Formula	Symmetry	System	Method	V/N [Å^3/atom]	experiment
intermetallic RbCd₅	P6/mmm, No. 191	-	r2SCAN+SOC	27	-
Pd3PtGeSi3	P4mm	-	DFT (r2SCAN)	15	-
InCuSiS₄	I4̄, No. 82	-	PET-OMAD-S+D3(BJ) (machine-learned potential)	20	-
Al₂Ga₂BSb₅	R3m, No. 160	-	PET-OMAD-S (machine-learned potential)	27	-
YBaS₂F	P4/mmm, No. 123	-	PET-MAD-S 1.6+D3(BJ) (machine-learned potential)	25	-
intermetallic CuAg₂In	I4/mmm, No. 139	-	DFT (r2SCAN)	17	-
ordered Si₀.₅Ge₀.₃Sn₀.₂	R3m, No. 160	-	SCAN+rVV10	23	-
intermetallic CaAgIn₅	P4/mmm, No. 123	-	DFT (r2SCAN)	25	-
intermetallic Mo₄W₅	P3̄m1, No. 164	-	CHGNet 0.3.0 (machine-learned potential)	16	-
Pb₃CdSe₃Te	R3m, No. 160	-	hybrid DFT (HSE06)	33	-
Zn₄MgS₂Se₃	R3m, No. 160	-	PET-OMAD-S+D3(BJ) (machine-learned potential)	21	-
Zr₂CoSi₂ (zirconium cobalt silicide)	C2/m, No. 12	-3% uniaxial strain along [100]	GAM	15	-
Ba2Rh2Zn	R-3m	-	hybrid DFT (HSE06)	34	-
intermetallic Y₂AuCu	Amm2, No. 38	-	DFT (r2SCAN)	23	-
SiBiTe₃	P3̄1m, No. 162	-	PET-OMAD-S+D3(BJ) (machine-learned potential)	30	-
Cd2SbAsS4Br2	Cm	-	MACE-MPA-0 (machine-learned potential)	26	-
ordered Cd₀.₅Hg₀.₅S	P3m1, No. 156	1 + 1 superlattice	Stillinger-Weber (force field)	25	-
ordered WSe₀.₂₅Te₁.₇₅	Cm, No. 8	-1.6% uniaxial strain along [001]	rVV10	26	-
TaNO	I41md	-1.5% biaxial strain in the (001) plane	DFT-PBEsol	13	unstrained TaNO (P21/c): volume 10.76 Å³/atom (diffraction)
intermetallic Mg₆Cu₂Pd	P3̄m1, No. 164	-	DFT-PBEsol	17	-
intermetallic TaRh₂Zn	I4/mmm, No. 139	-	hybrid DFT (HSE06)	14	-
MgSc₃C (magnesium scandium carbide)	Pm3̄m, No. 221	-	DFT (LDA)	18	-
intermetallic Pd₄PtAg₄	I4/mmm, No. 139	-	DFT (r2SCAN)	16	-
VCu	Pm-3m	-	hybrid DFT (HSE06)	13	-